Simulation summary

With WC, we obtain for an atomically thin sheet of Sb2 Te3 (R-3m) (2 layers thick) a calculated minimum direct band gap of 0.405 eV.

Calculations on an Al1 Ga3 In2 N6(10-10) slab (P31m) (thickness t = 14.8 Å) with r2SCAN yield a calculated minimum direct band gap of 1.621 eV.

With HSEsol, we obtain for a HP3-SiS2(110) slab (thickness t = 11.7 Å) a calculated minimum direct band gap of 3.464 eV.

Calculations on a cubic AlN(110) slab (F-43m) (thickness t = 9.3 Å) with HSE06@PBE yield a calculated minimum direct band gap of 4.164 eV. Experiment gives AlN (F-43m) a smallest direct gap of 5.93 eV (film, spectroscopic ellipsometry).

Calculations on the (001) surface of HfZrO4 (P21) (15.8 Å film) with HSE06@PBE yield a calculated minimum direct band gap of 4.459 eV.

With PBE, we obtain for a (110)-cut slab of Cl1 Li1 (~7 Å thick) a calculated minimum direct band gap of 5.192 eV.

With HSE06, we obtain for a Co1 In2 Na3 O6(010) slab (C2/m) (thickness t = 14.1 Å) a calculated minimum direct band gap of 2.959 eV.

With WC, we obtain for an atomically thin sheet of H1 Si3 a calculated minimum direct band gap of 1.734 eV.

Calculations on an Al3 B1 P4(010) slab (Cm) (thickness t = 5.6 Å) with PBE0@PBE yield a calculated minimum direct band gap of 2.224 eV.

With PBE, we obtain for ordered Ga0.4Al0.6As (R3m) a calculated minimum direct band gap of 0.858 eV.

With HSE06, we obtain for a Ba1 Te3(100) slab (P-421m) (thickness t = 15.8 Å) (remark: doubtful: the k-mesh, or the interpolation on it, may be too coarse) a calculated minimum direct band gap of 1.408 eV.

With PBE, we obtain for a cristobalite SiO2(001) slab (P41212) (thickness t = 8.6 Å) a calculated minimum direct band gap of 3.958 eV. Measurements on bulk SiO2 (P42/mnm) find an optical gap of 8.75 eV (single crystal, 290 K, optical absorption threshold).

With HSE06@PBE, we obtain for an Al2 As2 Ga1 P1(010) slab (Cm) (thickness t = 6.0 Å) a calculated minimum direct band gap of 1.338 eV.

With PBE, we obtain for the (111) surface of Sr2FeH6 (Fm-3m) (4.3 Å film) (remark: doubtful) a calculated minimum direct band gap of 1.054 eV.

With r2SCAN, we obtain for an As2 Ga3 In1 Sb2(11-20) slab (P3m1) (thickness t = 4.3 Å) a calculated minimum direct band gap of 1.727 eV.

Calculations on a K2NiF4-type Ba2PbO4(001) slab (thickness t = 6.7 Å) with HSE06@PBE yield a calculated minimum direct band gap of 2.998 eV.

Calculations on the (010) surface of Pb2SnS3 (P21/m) (8.4 Å film) with TPSS yield a calculated minimum direct band gap of 1.573 eV.

With PBEsol, we obtain for a (10-10) film of GaN (about 14 Å thick) a calculated minimum direct band gap of 1.621 eV.

Calculations on a monoclinic NaN3(100) slab (thickness t = 14.8 Å) with LDA yield a calculated minimum direct band gap of 4.021 eV.

Calculations on an atomically thin sheet of matlockite-type BiOCl (2 layers thick) with LDA yield a calculated minimum direct band gap of 3.034 eV. When bulk BiOCl (P4/nmm) is measured, the smallest direct gap is 3.5 eV (298 K, optical absorption).

With HSEsol, we obtain for ordered Sn0.5Ge0.25Si0.25 (R3m) a calculated minimum direct band gap of 0.478 eV.

Calculations on an atomically thin sheet of ordered W0.5Mo0.5Se2 (Pm) (2 layers thick) with HSE06@PBE yield a calculated minimum direct band gap of 1.855 eV. Experiment gives bulk W0.5Mo0.5Se2 (alloy, P63/mmc) a smallest direct gap of 1.6 eV (80 K, reflectance).

With HSE06@PBE, we obtain for a sheet of MoSSe (P-3m1) (5 layers) a calculated minimum direct band gap of 2.226 eV.

With rSCAN, we obtain for the (0001) surface of hexagonal-diamond Ge (P63/mmc) (16.8 Å film, hydrogen-capped) a calculated minimum direct band gap of 0.149 eV.